Calculated properties

Experimentally, Mn5O8 (C2/m) has an ordered moment of 3.8 μB (for Mn, 9 K, neutron powder diffraction). PBEsol gives Mn5O8 (No. 12) a maximum site-projected spin moment of 3.426 Bohr magnetons.

PBE gives Co3IrCr3C7 (No. 63) a maximum site-projected spin moment of 1.560 Bohr magnetons.

r2SCAN predicts that KMgNiO6I (No. 149) (+3.6% equibiaxial strain in (0001), other strain components zero) has a maximum site-projected spin moment of 1.663 Bohr magnetons, an energy difference ΔE with respect to the unstrained lattice of 29.13 meV per atom and an average in-plane stress (σxx + σyy)/2 (tensile > 0) of 8.324 GPa.

LAK gives MgNiFe4O8 (No. 160) (remark: not the ground state) a maximum site-projected spin moment of 4.181 Bohr magnetons.

PBE predicts that CrNbO4 (No. 63) (in the CrVO4 lattice) has a maximum site-projected spin moment of 2.928 Bohr magnetons.

When NaFeO2 (β, Pna21) is measured, the ordered moment is 4.2 μB (for Fe, 290 K). r2SCAN gives NaFeO2 (No. 12) a maximum site-projected spin moment of 4.053 Bohr magnetons.

r2SCAN gives Zn2MnAs2O9 (No. 108) a maximum site-projected spin moment of 2.630 Bohr magnetons.

In experiments on BaMnSb2 (I4/mmm), the ordered moment is 3.95 μB (for Mn, at 4 K, by neutron diffraction, on a single crystal). PBEsol predicts that BaMnSb2 (No. 139) ((001) in-plane biaxial strain of +2%) has a maximum site-projected spin moment of 3.662 Bohr magnetons, an energy difference ΔE with respect to the unstrained lattice of 5.602 meV per atom and an average in-plane stress (σxx + σyy)/2 (tensile > 0) of 1.538 GPa.

LDA gives CoGeH3 (No. 63) (in the CoSnH3 lattice) (remark: doubtful) a maximum site-projected spin moment of 0.000 Bohr magnetons.

RPBE gives a sheet of VFeI6 a maximum site-projected spin moment of 3.542 Bohr magnetons.

PBEsol predicts that K2NiO2 (No. 139) ((001) in-plane biaxial strain of -1%) has a maximum site-projected spin moment of 1.200 Bohr magnetons, an energy difference ΔE with respect to the unstrained lattice of 0.893 meV per atom and an average in-plane stress (σxx + σyy)/2 (tensile > 0) of -0.596 GPa.

PBE predicts that LiCo2Pb6 (No. 127) has a maximum site-projected spin moment of 1.310 Bohr magnetons.